K3ScV2O8 (P-3m1): theory against experiment

### Lattice constant c
| source | value | notes |
|---|---|---|
| experiment | 7.475 Å | single crystal, 293 K, single-crystal X-ray diffraction |
| PBE+U | 7.587 Å | calculated |
| GGA-PBE | 7.577 Å | calculated |
| HSE | 7.493 Å | calculated |
| r²SCAN | 7.422 Å | calculated |

### Lattice constant a
| source | value | notes |
|---|---|---|
| experiment | 5.764 Å | 293 K, diffraction |
| GGA-PBE | 5.83 Å | calculated |
| r²SCAN | 5.755 Å | calculated |
| PBE+U | 5.85 Å | calculated |
| HSE | 5.765 Å | calculated |

### Volume
| source | value | notes |
|---|---|---|
| experiment | 15.36 Å³/atom | 293 K, diffraction |
| BEEF-vdW | 16.2 Å³/atom | calculated |
| CHGNet 0.3.0 (machine-learned potential) | 16.16 Å³/atom | calculated |
| GGA-PBE | 15.87 Å³/atom | calculated |
| r²SCAN | 15.2 Å³/atom | calculated |
| r²SCAN+rVV10 | 14.88 Å³/atom | calculated |
| PBE+U | 16.06 Å³/atom | calculated |
| r²SCAN+SOC | 15.2 Å³/atom | calculated |
| PET-MAD-S 1.6+D3(BJ) (machine-learned potential) | 14.96 Å³/atom | calculated |
| HSE | 15.41 Å³/atom | calculated |
| GGA-PBEsol | 15.09 Å³/atom | calculated |